Computed values

Cd2Mn2SeTe3 [P3m1] / DFT (PBEsol) (remark: not the ground state) / formation energy -0.17 eV/atom
Al₃Mn₄Si [P4/mmm], +1.5% biaxial strain parallel to (001) / DFT-LDA / density of states within about 0.2 eV of the Fermi level 0.959 states/eV per atom / spin polarisation near the Fermi level -58.47 % / largest spin moment on one atom 1.807 μB
InMn₂Y [R3m] / DFT (PBEsol) (remark: doubtful) / density of states within about 0.2 eV of the Fermi level 0.695 states/eV per atom / mean Fermi velocity 2.129 10⁵ m/s / spin polarisation near the Fermi level 29.12 % / largest spin moment on one atom 2.132 μB
Cu₆Te₃Se [R3] / MACE-MPA-0 (machine-learned potential) / lowest optical phonon at the zone centre (negative if imaginary) 54.24 cm⁻¹
dicopper selenide [P4₃2₁2] / vdW-DF3-opt1 / volume 15.9 Å³/atom [expt.: Cu2Se (F-43m): volume 16.60 Å³/atom (diffraction)]
AlOsMoLi [F4̄3m], -2.4% biaxial strain parallel to (001) / DFT (PBEsol) / lowest optical phonon at the zone centre (negative if imaginary) 192.2 cm⁻¹
MoLi₂NaF₆ [R3̄], uniaxial [0001] strain of +3%, laterally clamped / DFT (PBEsol) / lowest optical phonon at the zone centre (negative if imaginary) 101.7 cm⁻¹
BiSrLi [P4/nmm] / DFT (PBEsol) (remark: without LO-TO splitting) / highest zone-center phonon 344 cm-1
In₂ScAlN₄ [C2/m] / r²SCAN+D3(BJ)-ATM / calculated band gap 2.08 eV
Y2OSeF2 [R-3m] / SevenNet-l3i5 (machine-learned potential) / volume 16.0 Å³/atom
InB₃P₂Sb₂ [C2] / DFT (r2SCAN) / lowest optical phonon at the zone centre (negative if imaginary) 98.81 cm⁻¹
Cu₂CaSeS [C2/m] / DFT (PBEsol) / hole mass (harmonic mean over directions) 0.282 m_e / shear modulus (Hill average) 35.74 GPa / Young's modulus (Hill average) 93.28 GPa / highest zone-centre vibration of the computed cell 290.9 cm⁻¹ / energy of mixing from CaCu2S2 and CaCu2Se2 in the P-3m1 structure 1.925 meV/atom / Poisson's ratio (Hill average) 0.305
KRb₃N₄F₂ [Cm] / DFT (PBEsol) / volume 20.3 Å³/atom
Sn2STe [Pmn21] / SCAN+rVV10 / formation energy -0.33 eV/atom
ZnPdLaCa [Amm2] / hybrid DFT (HSE06) / density of states within about 0.2 eV of the Fermi level 0.626 states/eV per atom / mean Fermi velocity 3.807 10⁵ m/s
AlRh₂Mg [P4/mmm] / r²SCAN+rVV10 / resistivity times mean free path, ρλ (in the basal plane) 11.19 10⁻¹⁶ Ω m² / resistivity times mean free path, ρλ (along c) 12.34 10⁻¹⁶ Ω m²
anticotunnite sodium monosulfide / hybrid DFT (HSE06) / density 2.031 g/cm³ / mean distance to the nearest neighbour 2.776 Å / lattice constant a 7.116 Å / lattice constant b 4.298 Å / lattice constant c 8.344 Å / mean distance from Na to its 3 nearest neighbours 2.828 Å [expt.: Na2S (fluorite, Fm-3m): density 1.86 g/cm³ (pycnometric)]
ZnCr₆Si [P4/mmm] / DFT-LDA / magnetic moment 0.00 μB/atom
InNbHf₂ [Cmmm] / DFT (r2SCAN) / calculated band gap 0.00 eV
NiTaSi [F4̄3m] / hybrid DFT (HSE06) / formation energy -0.37 eV/atom
YNi2GeAs [Fmm2] / MS-B86bl / density of states within about 0.4 eV of the Fermi level 0.494 states/eV per atom
MoW₂Al₃ [P2/m] / DFT (r2SCAN) / lowest optical phonon at the zone centre (negative if imaginary) 68.51 cm⁻¹
Ti₂CaSrN₄ [P4mm] / PET-OMat-S (machine-learned potential) (remark: without LO-TO splitting) / highest zone-center phonon 814 cm-1
trizinc divanadate [P1̄] / MACE-MPA-0 (machine-learned potential) (remark: without LO-TO splitting) / highest zone-center phonon 860 cm-1